cubic RbPbBr3 (Pm-3m) by PET-OMAD-S (machine-learned potential) => atomic volume 40.3 Å3/atom
CrTa8 (No. 139) by r2SCAN+rVV10 => atomic volume 17.2 Å3/atom
BiLi3O4 (No. 217) by r2SCAN => atomic volume 10.2 Å3/atom
AgYSr2Se4 (No. 10) by r2SCAN => atomic volume 27.3 Å3/atom
VTa4S8 (No. 8) by PET-OMat-S (machine-learned potential) => atomic volume 18.4 Å3/atom
BiAg4Mg4Sb3 (No. 107) by PBEsol => atomic volume 22.0 Å3/atom
LiCoO2 (lithium cobalt oxide) (No. 194) by PET-OMat-S (machine-learned potential) => atomic volume 8.3 Å3/atom; vs experimental value: LiCoO2 (R-3m): volume = 8.06 Å³/atom (diffraction)
Zr4SnPN2 (P-6m2) by r2SCAN => atomic volume 16.3 Å3/atom
In2Hf6S (No. 225) by PET-OMAD-S+D3(BJ) (machine-learned potential) => atomic volume 20.3 Å3/atom
rocksalt magnesium selenide by vdW-DF2 => atomic volume 22.0 Å3/atom
Zr10Cu4InGa (Cmmm) by PBEsol => atomic volume 18.7 Å3/atom
SrCaTe4 (P4/nbm) by PBEsol => atomic volume 31.6 Å3/atom
RhCo4SrP2 (No. 71) by r2SCAN => atomic volume 13.8 Å3/atom
Ga5InPt2Zr8 (No. 139) by PBEsol => atomic volume 18.4 Å3/atom
AgCrTi2 (No. 123) by PBEsol => atomic volume 15.1 Å3/atom
Na4H4Cl5F3 (No. 8) by PBEsol => atomic volume 17.3 Å3/atom
NiTiSrAs2 (No. 119) by r2SCAN => atomic volume 20.3 Å3/atom
TaHf2Mg3N6 (No. 12) by PET-MAD-S 1.6 (machine-learned potential) => atomic volume 10.9 Å3/atom
Nb5Cr4Fe (P4/mmm) by r2SCAN => atomic volume 14.8 Å3/atom
Bi4PbAlSr2 (No. 51) by PBEsol => atomic volume 29.5 Å3/atom
SrRh2Zn2 (I4/mmm) by r2SCAN => atomic volume 18.9 Å3/atom
ZnCaGe (No. 194) by r2SCAN => atomic volume 21.6 Å3/atom
ordered GaP0.5As0.5 (No. 11) by PET-OMAD-S (machine-learned potential) => atomic volume 21.6 Å3/atom
AlIn4PAs4 (No. 119) by HSE06 => atomic volume 26.7 Å3/atom